BaScAgS2Se in Cmcm, at 1 GPa by GGA-PBEsol -> computed bandgap 0.9 eV
Na5LiCl3Br3 in P1 by GGA-PBEsol -> computed bandgap 4.2 eV
Ca2Zn2SeTe3 in Cm, #8 by HSE -> computed bandgap 1.8 eV
NbFeSb in F-43m, #216 by r²SCAN -> computed bandgap 0.7 eV [experiment: band gap = 0.51 eV (at an unstated temperature, from high-temperature transport measurements)]
MgPb2Sn2S5 in Imm2, #44 by HSE -> computed bandgap 0.4 eV
K2ZnGeCl6 in R3, +3% biaxial strain in the (10-10) plane, other dimensions held by B3LYP -> computed bandgap 5.2 eV
Zn4InGaO7 in P63/mmc, +1.2% biaxial strain in the (0001) plane by HSE -> computed bandgap 2.8 eV [experiment: Zn4InGaO7 (amorphous): optical gap = 2.85 eV (298 K, nominal target composition, film Zn content differs, Tauc plot)]
MgHg2Be3S6 in Cm, #8 by GW (G0W0@r2SCAN) -> computed bandgap 2.9 eV
MgP4O8 in P-1 by DFT-LDA -> computed bandgap 0.8 eV
powellite (CaMoO4), +3% biaxial strain in the (110) plane by HSE -> computed bandgap 4.8 eV [experiment: unstrained CaMoO4 (I41/a): band gap = 4.76 eV (single crystal, optical absorption edge)]
AuCu4 in I4/mmm, #139 by GGA-PBEsol -> computed bandgap 0.0 eV
In4BiSb3 in P-43m, #215, +2.4% uniaxial strain along [001] by HSE -> computed bandgap 0.0 eV
Cs2SnHgBr6 in R-3, #148, +1.2% biaxial strain in the (0001) plane by HISS -> computed bandgap 1.2 eV
HfSiO4 in I4_1/amd, #141, +3% shear strain between [110] and [001] by HSE -> computed bandgap 6.7 eV [experiment: unstrained HfSiO4 (amorphous): band gap = 6.0 eV]
Pb4Sn2SeTe5 in P3m1, #156 by HSE -> computed bandgap 0.8 eV
B1 SrO by HSE -> computed bandgap 4.8 eV [experiment: band gap = 5.8 eV]
MgHg4SeTe4 in Imm2, at 4 GPa by HSE -> computed bandgap 0.6 eV
AgAlTe2 in Pmn2_1, #31, +1.6% biaxial strain in the (100) plane, other dimensions held by rev-vdW-DF2 -> computed bandgap 0.0 eV [experiment: unstrained AgAlTe2 (I-42d): band gap = 2.3 eV]
Hf4ZnAlO2 in P-6m2, #187 by r²SCAN -> computed bandgap 0.0 eV
Sc3In2YN6 in P-3m1 by TASK -> computed bandgap 1.7 eV
HfZrMoAu in F-43m, #216 by PBEsol+DMFT -> computed bandgap 0.0 eV
Cd2Sn3O8 in C2/m, #12, at 1.5 GPa by r2SCAN0 -> computed bandgap 4.3 eV
ordered LiTe0.5S0.5 in Cm, #8 by evGW0@r2SCAN -> computed bandgap 2.2 eV
YNi3Al2 in Cmmm, #65, on the lattice of YNi3Ga2 by DFT-LDA -> computed bandgap 0.0 eV